DFT results

Q: What does PET-OMat-S (machine-learned potential) give for monoclinic GeSiS2Se2 (space group C2) (remark: doubtful: it relaxed to a cell whose proportions differ from the given one's by over 8%; without LO-TO splitting)?
A: The highest-frequency Γ mode without LO–TO splitting is 497 cm-1.

Task: estimate the rev-vdW-DF2 result for GeBi2Te4 (space group R-3m) (at 4.5 GPa).
Answer: cell volume per atom 29.6 A^3/atom
Measurements on GeBi2Te4 (R-3m) at ambient pressure find a volume of 29.61 Å³/atom (diffraction).

Q: What does HSE06@PBE give for an atomically thin sheet of Al4TeSe2S (remark: doubtful)?
A: The EA is 3.65 eV.

Task: estimate the DFT-LDA result for tetragonal Sn2Cu (space group I4/mmm) (remark: doubtful: it includes the strain energy of another functional's geometry).
Answer: E_form 0.09 eV/atom

Task: estimate the PET-MAD-S 1.6 (machine-learned potential) result for tetragonal AlTlH4 (space group I4/mcm).
Answer: cell volume per atom 11.4 A^3/atom

Task: estimate the DFT (PBEsol) result for carobbiite (potassium fluoride).
Answer: total (electronic + ionic) dielectric constant 6.0
As measured, it has a static permittivity of 5.5 (table mostly at 300 K).

Task: estimate the PET-OMat-S+D3(BJ) (machine-learned potential) result for KSrHfBiO6 (space group F-43m).
Answer: cell volume per atom 14.4 A^3/atom

Task: estimate the rev-vdW-DF2 result for PtPdSe2S2 (space group P-1) (remark: doubtful: the gap is so narrow that the bands may be inverted).
Answer: electron band mass 0.67 m_e

Q: What does HSE06 hybrid DFT give for In2GaP3 (space group P3m1)?
A: The calculated smallest valence-to-conduction band gap at the same k-point is 1.066 eV.

Q: What does CHGNet 0.3.0 (machine-learned potential) give for Rb2TaNbO6 (space group Pmm2) (at 5 GPa)?
A: The cell volume per atom is 13.4 A^3/atom.

Task: estimate the DFT-LDA result for tetragonal NiFeB2 (space group I-4m2) (+3.6% biaxial strain in the (100) plane).
Answer: N(E) within ~0.2 eV of EF 0.664 states/eV per atom, spin polarization near the Fermi level -35.42 % and highest spin moment of any atom 1.189 Bohr magnetons

Task: estimate the TPSS result for rhombohedral TiCe (space group R-3m).
Answer: E_form 0.28 eV/atom